Q: What does r2SCAN+rVV10 give for rhombohedral CsZr4N5 (R-3m)?
A: The volume is 14 Å³/atom.

Q: What does r2SCAN meta-GGA give for AgTaO3 (Pnn2)?
A: The volume is 14 Å³/atom.
In the lab, AgTaO3 (R3c) shows a volume of 12.10 Å³/atom (diffraction).

Task: estimate the r2SCAN meta-GGA result for tetragonal SrC2 (I4/mmm).
Answer: volume 19 Å³/atom
In the lab, it shows a volume of 19.09 Å³/atom (diffraction).

Q: What does r2SCAN meta-GGA give for hexagonal Os3Ir2B (P-6m2)?
A: The volume is 13 Å³/atom.

Task: estimate the r2SCAN meta-GGA result for hexagonal MgHfS2 (P63/mmc).
Answer: volume 17 Å³/atom

Task: estimate the r2SCAN meta-GGA result for α-manganese arsenide.
Answer: volume 17 Å³/atom
In experiments on MnAs (Pnma), the volume is 16.73 Å³/atom (diffraction).

Q: What does r2SCAN meta-GGA give for tetragonal ZrW4Zn (P4/nmm)?
A: The volume is 17 Å³/atom.

Q: What does r2SCAN meta-GGA give for rhombohedral GaSi6P (R3m)?
A: The volume is 20 Å³/atom.

Task: estimate the r2SCAN meta-GGA result for orthorhombic CuGaAl2Si2O10 (Pca21).
Answer: volume 11 Å³/atom

Task: estimate the r2SCAN+rVV10 result for tetragonal Hf2Ge2SbTe (P4/nmm).
Answer: volume 21 Å³/atom

Task: estimate the r2SCAN meta-GGA result for cubic Cd6InO8 (Fm-3m).
Answer: volume 14 Å³/atom

Q: What does r2SCAN+rVV10 give for orthorhombic Li2HgCl4 (Imma)?
A: The volume is 22 Å³/atom.

Q: What does HSE06 hybrid DFT give for Lu3TaV7SiO24 (P1)?
A: The volume is 12 Å³/atom.

Task: estimate the r2SCAN meta-GGA result for orthorhombic SRO (SrRuO3) (Cmcm).
Answer: volume 12 Å³/atom
When SrRuO3 (Pnma) is measured, the volume is 12.08 Å³/atom (diffraction).

Q: What does r2SCAN+U give for triclinic Ba6Cm2Mo3O18 (P-1)?
A: The volume is 15 Å³/atom.

Task: estimate the r2SCAN+rVV10 result for HgCd2Te2Se (Cmc21).
Answer: volume 33 Å³/atom

Q: What does r2SCANh give for monoclinic FeAsO3 (C2/m)?
A: The volume is 18 Å³/atom.

Q: What does r2SCAN meta-GGA give for rhombohedral Cu6Ge (R-3)?
A: The volume is 12 Å³/atom.

Q: What does r2SCAN meta-GGA give for NaSr5GdMg5O12 (P21/m)?
A: The volume is 13 Å³/atom.

Task: estimate the HSE06 hybrid DFT result for monoclinic lanthanum vanadate.
Answer: volume 14 Å³/atom
Measurements on it find a volume of 13.91 Å³/atom (diffraction).

Q: What does r2SCAN+rVV10 give for trigonal Sr2LaSbS2 (P-3m1)?
A: The volume is 30 Å³/atom.

Task: estimate the r2SCAN+rVV10 result for orthorhombic SrPtO3 (Pnma).
Answer: volume 12 Å³/atom

Q: What does r2SCAN meta-GGA give for VFe3B4 (Pmm2)?
A: The volume is 8 Å³/atom.

Q: What does r2SCAN meta-GGA give for monoclinic Sc2Mn3Co (C2/m)?
A: The volume is 15 Å³/atom.

Task: estimate the r2SCAN meta-GGA result for tetragonal Mg2Pd2PtBi (P4/nmm).
Answer: volume 18 Å³/atom

Task: estimate the r2SCAN meta-GGA result for SnMoO4 (P213).
Answer: volume 16 Å³/atom

Task: estimate the r2SCAN+rVV10 result for NaGaO2 (Fd-3m).
Answer: volume 10 Å³/atom
As measured, NaGaO2 (Pna21) has a volume of 13.12 Å³/atom (diffraction).

Task: estimate the r2SCAN meta-GGA result for monoclinic Cu3Zn2TaO6 (C2/m).
Answer: volume 12 Å³/atom

Q: What does r2SCAN meta-GGA give for tetragonal CaIr2Si2 (I4/mmm)?
A: The volume is 17 Å³/atom.

Q: What does r2SCAN meta-GGA give for orthorhombic Lu3Y3Ni2 (Amm2)?
A: The volume is 25 Å³/atom.

Q: What does r2SCAN meta-GGA give for rhombohedral K2BiNbO6 (R-3)?
A: The volume is 16 Å³/atom.

Task: estimate the r2SCAN meta-GGA result for tetragonal W8Al (I4/mmm).
Answer: volume 16 Å³/atom